Simulation summary

YCuO3 [Pbcm] / r²SCAN+U / density: 5.51 g/cm³ / energy above competing phases: 39 meV/atom
Ni3Sn-type Pt<sub>3</sub>U / DFT (r2SCAN) / bulk modulus: 205 GPa; vs experiment: bulk modulus 208 GPa (hexagonal, adiabatic, approximate)
ScHf2NbCo8 [R3m] / DFT (r2SCAN) / shear modulus: 80 GPa / Young's modulus: 209 GPa
Sn<sub>2</sub>La<sub>2</sub>O<sub>7</sub> pyrochlore / r²SCAN+rVV10 / bulk modulus: 177 GPa; vs experiment: bulk modulus 190 GPa (polycrystal, ultrasonic resonance)